formula; space group; case; expt.; method; atomic volume [Å³/atom]
silicon carbide; Imm2; (001)-plane biaxial strain: -1.5%; unstrained SiC (51-layer polytype, R3m): volume = 10.34 Å³/atom (diffraction); GFN1-xTB (tight binding); 11.9
rubidium hydrogen sulfide; Cmcm; at 3 GPa, starting from the Cmcm structure; -; r²SCAN+D3(BJ); 20.9
Sc4O; Pm-3m; -; -; DFT (PBEsol); 18.1
BaBi2O4; C2/m; (100)-plane biaxial strain: +2.4%; -; PET-OMAD-S+D3(BJ) (machine-learned potential); 18.1
dititanium nitride; R-3m; -; Ti2N (I41/amd): volume = 12.58 Å³/atom (diffraction); DFT-LDA; 11.9
AuIn; P4/nmm; -; -; PET-MAD-S 1.6 (machine-learned potential); 21.9
FrCs4HBr4; I4/m; [100] axis strained uniaxially by +3%; -; DFT (PBEsol); 45.2
Hg2ZnSSe2; Imm2; -; -; HISS+SOC; 25.2
VGaF6; R-3; (0001)-plane biaxial strain: +1.5%; -; HSE06 hybrid DFT; 13.1
MgYCu3Ag; R3m; -; -; r²SCAN+SOC; 16.5
CsCdClBr2; P21/m; -; -; DFT (PBEsol); 33.6
Co2HfSi2; I4/mmm; -; -; DFT-LDA; 12.6
Ti3Pt; Pm-3n; under 3 GPa; Ti3Pt (Pm-3n) at ambient pressure: volume = 15.91 Å³/atom (diffraction); HSE06 hybrid DFT; 15.5
La2PtAu; R3m; -; -; DFT (PBEsol); 27.6
Mg2Hg3Se3Te2; R3m; (0001)-plane biaxial strain: +3%; -; PBEsol+D3(BJ); 30.3
Co4ZrTaSi4; Cmmm; -; -; r2SCAN meta-GGA; 12.8